First-principles data

Hf₂CN (R3̄m), neutral C vacancy (V(C)), calculated in a cell of 32 atoms / GGA-PBEsol / average DOS within approximately ±0.4 eV of the Fermi level 0.239 states/eV per atom
ZrTiSi₂ (Pmn2₁) / GGA-PBE / unit cell dimension a 3.727 Å / b lattice parameter 6.771 Å / unit-cell edge length c 5.184 Å
PbSnSTe (R3m), (112̄0) surface plane, 6.5 Å slab / PET-OMat-S (machine-learned potential) / surface energy per unit area 0.34 J/m^2
CoNiSi₄ (C2/m), (100) surface plane, 6.2 Å slab / GGA-PBEsol / surface energy per unit area 1.49 J/m^2
Li₂Na₅AgO₄ (C2/m) / GGA-PBE / mean atomic volume 14.8 Å3/atom
Pb₅SSe₂Te₂ (R3m), (112̄0) surface plane, 4.4 Å slab / GGA-PBEsol / valence band maximum below the vacuum level 4.79 eV
Si₂CGe (Pmn2₁), (100) surface plane, 3.4 Å slab / LDA (remark: doubtful: it includes the strain energy of another functional's geometry) / surface energy per unit area 1.08 J/m^2
Cs₃P₂Cl₉ (P3̄m1), neutral P vacancy (V(P)), 28-atom supercell, referenced to the pure elements / r2SCAN+rVV10 (remark: doubtful: it includes the strain energy of another functional's geometry) / defect formation energy 3.01 eV
Ga4AlSb5 (R3m), (11-20) surface, 4.3 Å film / GGA-PBE / E_vac − E_CBM 3.56 eV
AgTaS3 (Cmcm), (110) surface, 9.9 Å film / rev-vdW-DF2 (remark: doubtful: it includes the strain energy of another functional's geometry) / surface energy per unit area 1.06 J/m^2
Al₁₂Sb₃PAs₈ (Cm) / GGA-PBE / ΔEf -0.40 eV atom⁻¹
Ti4CN (I-4m2), (100) surface, 4.2 Å film / vdW-DF-cx / computed band gap Eg 0.00 eV
α-LiGaO₂, O-site N (N(O)), 1 out of 14 / WC / total spin moment per cell 1 μ_B / maximum spin magnetic moment on a single atom 0.529 μ_B
CuAl₂SiN₄ (P6̄m2) / GGA-PBEsol (remark: without LO-TO splitting) / highest Γ-point phonon frequency 705 cm^-1
HfSSe (Pm), neutral Hf interstitial (Hfᵢ), 24-atom supercell, referenced to the pure elements / PBE+D3(BJ) (remark: doubtful) / defect formation energy -1.59 eV
Hf₂Zr₂Si₄Se₃S (Cm), Si-site As (As(Si)), 1 out of 16 / GGA-PBE / unit cell dimension a 7.235 Å / b lattice parameter 7.226 Å / unit-cell edge length c 9.078 Å / average bond length at the dopant site (8 nearest neighbors) 2.716 Å / ΔV_atom/V_atom 0.185 %
KHg₂, slab cut parallel to the (110) plane, around 9 angstroms thick, outermost mercury swapped out for silver / GGA-PBEsol / work function 3.04 eV
CuAu-ordered Ga2PAs (P-4m2), N substituting for P, 12.5% N / PBE+D3 / computed largest energy gap near the Fermi level 0.573 eV / computed occupied-unoccupied gap 0.573 eV [measured: undoped Ga2PAs (alloy, F-43m): band gap 2.0 eV (300 K)]
InGaAl2O6 (R3), Ti substituting for In, 1 in 4 / GGA-PBE / unit cell dimension a 5.034 Å / unit-cell edge length c 13.70 Å / average bond length at the dopant site (6 nearest neighbors) 2.093 Å / ΔV_atom/V_atom -1.000 %
B6P5N (P31m) / r²SCAN / reciprocal of the direction-averaged inverse hole effective mass 0.366 m_0
ZrSb, slab cut parallel to the (001) plane, thickness ≈ 8 Å / GGA-PBE / work function 3.90 eV
YTaO₄ (P2₁), neutral Y vacancy (V(Y)), 24-atom supercell, referenced to the pure elements / RPBE (remark: doubtful: it includes the strain energy of another functional's geometry) / defect formation energy 11.82 eV
Sc₃InN₄ (Cmmm) / optB88-vdW / mean atomic volume 11.9 Å3/atom
SnGe₂Te₃ (Cm), (010) surface plane, 6.4 Å slab / HSE03 / E_vac − E_CBM 4.06 eV
WSSe (P3̄m1), nanosheet, 1-layer / HSEsol / computed band gap Eg 2.39 eV [measured: WSSe (P3m1): optical gap 1.84 eV (film, 1 layer, photoluminescence band centre)]
Ga₃AlIn₂N₆ (P31m), (101̄0) surface plane, 4.9 Å slab / PBE+D3(BJ) (remark: doubtful: it includes the strain energy of another functional's geometry) / surface energy per unit area 1.86 J/m^2
polar corundum GaFeO₃ / GGA-PBE (remark: not the ground state) / net magnetic moment μ 0.99 μB per atom [measured: GaFeO3 (orthorhombic Pc2_1n, Pna21): saturation moment per atom 0.09 μB (ceramic, 5 K, vibrating sample magnetometry)]
diamond cubic Si (Fd3̄m), (111) surface plane, hydrogen-terminated film, 15.8 Å thick / HSEsol / E_vac − E_CBM 3.66 eV
InSbSe₃ (R3m), nanosheet, number of layers: 2 / HSE (remark: doubtful) / valence band maximum below the vacuum level 5.06 eV
Cs2SiF6 (Fm-3m), (110) surface, 6.3 Å film / GGA-PBEsol / valence band maximum below the vacuum level 7.85 eV
In₂SeS (R3m), nanosheet, number of layers: 2 / HSE06@PBE / computed smallest direct gap 1.854 eV
MgBr2, sheet / GGA-PBEsol / computed band gap Eg 3.52 eV